Simulation summary

## Ta2O5 (I4/mmm)
WC results
calculated min. direct gap: 1.654 eV
measured: Ta2O5 (Amm2): band gap = 4.0 eV (powder, diffuse reflectance)

## ordered Sn0.25Ge0.25Si0.5O2 (P1, triclinic), -3% biaxial strain in the (001) plane
r2SCAN meta-GGA results
calculated min. direct gap: 3.866 eV

## yttrium niobate (Cmmm, orthorhombic), at 1.5 GPa
DFT (PBE) results
calculated min. direct gap: 2.517 eV
measured: YNbO4 (monoclinic fergusonite, C2/c) at ambient pressure: band gap = 4.56 eV (powder, 300 K, diffuse reflectance)

## ordered Cd0.5Zn0.5HfO3 (R3, rhombohedral)
HSE06@PBE results
calculated min. direct gap: 5.238 eV